Simulation summary

HSEsol gives TiCrO2Cl2 (Pmm2) a magnetic moment per atom of 0.67 μB/atom.
GGA-PBE gives orthorhombic Ge2 Mn1 Ni2 (Cmcm, #63) (+1.8% [010]/[100] shear strain) a magnetic moment per atom of 0.74 μB/atom.
LDA predicts that monoclinic Al1 Co1 (Cm, #8) has a magnetic moment per atom of 0.00 μB/atom.
GGA-PBEsol gives cubic Ni (Fm-3m, #225) a magnetic moment per atom of 0.62 μB/atom. Measurements on it find a saturation moment per atom of 0.6 μB (bulk value).
HSE gives MgCr2S4 (Fd-3m) a magnetic moment per atom of 0.86 μB/atom.
LDA predicts that hcp Tm (P63/mmc, #194) ((0001) plane strained biaxially by +1.5%) has a magnetic moment per atom of 1.12 μB/atom. When unstrained Tm (P63/mmc) is measured, the saturation moment per atom is 7.14 μB (extrapolated to 0 K).
revPBE predicts that monoclinic Cr2 N7 Ti5 (C2/m, #12) (ordered C2/m structure with 33% unlike-atom pairs) has a magnetic moment per atom of 0.28 μB/atom.
rev-vdW-DF2 predicts that NiTiCl6 (R3) (+1.5% biaxial strain in the (0001) plane) has a magnetic moment per atom of 0.25 μB/atom.
PW91 predicts that trigonal Co2 Cu1 In1 (P3m1, #156) (in the unit cell of Co2CuAl) has a magnetic moment per atom of 0.75 μB/atom.
HSE gives RbRe2O6 (Fd-3m) a magnetic moment per atom of 0.33 μB/atom.
PBE+D3(BJ) predicts that Hf3VS8 (P2/m) (+2% uniaxial strain along [010]) has a magnetic moment per atom of 0.09 μB/atom.
HSE predicts that B2 CuTi (Pm-3m) (remark: doubtful) has a magnetic moment per atom of 0.62 μB/atom.
PW91 gives cubic Co1 Ti1 Zn2 (Fm-3m, #225) (in the unit cell of TiPdZn2) a magnetic moment per atom of 0.00 μB/atom.
GGA-PBEsol gives cubic Fe1 Pt3 (Pm-3m, #221) (in the unit cell of Co3Fe) a magnetic moment per atom of 0.79 μB/atom. Measurements on unstrained Fe1 Pt3 (disordered fcc, Fm-3m) find a saturation moment per atom of 1 μB (disordered by cold working, low temperature).
PBE+D3(BJ) gives VSe2 (P-3m1) (on the lattice of SnSe2) a magnetic moment per atom of 0.39 μB/atom.
r²SCAN gives SbVSe4 (P-6m2) (+1% uniaxial strain along [11-20]) a magnetic moment per atom of 0.17 μB/atom.
LAK gives monoclinic Hf1 O8 Ta2 Ti1 (Pm, #6) (pressurized to 8 GPa) a magnetic moment per atom of 0.08 μB/atom.
GGA-PBEsol gives orthorhombic Cl4 Co1 Li2 (Cmmm, #65) (uniaxial strain ε = +1.5% along [010]) a magnetic moment per atom of 0.43 μB/atom. When unstrained Cl4 Co1 Li2 (Cmmm) is measured, the saturation moment per atom is 0.34 μB (powder, in a saturating field, 2.5 K, SQUID magnetisation at 70 kOe).
GGA-PBE predicts that GdZn3 (Pmmm) (remark: not the ground state) has a magnetic moment per atom of 1.95 μB/atom.
GGA-PBEsol gives Cu3Au-type MnNi3 a magnetic moment per atom of 1.13 μB/atom. In experiments on MnNi3 (Pm-3m), the saturation moment per atom is 1.1 μB (Cu3Au type, 0 K, ordered).
GGA-PBEsol predicts that an ultrathin sheet of Cr1 Ge2 Mo1 Te6 (under an in-plane biaxial strain of -2%) has a magnetic moment per atom of 0.56 μB/atom.
r²SCAN predicts that Rb2KNiF5 (P4/mbm) has a magnetic moment per atom of 0.22 μB/atom.
r²SCAN predicts that monoclinic Cs1 Ni1 O8 Si3 (C2, #5) has a magnetic moment per atom of 0.00 μB/atom.
LDA gives CuCrO2 (R-3m) (remark: not the ground state) a magnetic moment per atom of 0.75 μB/atom.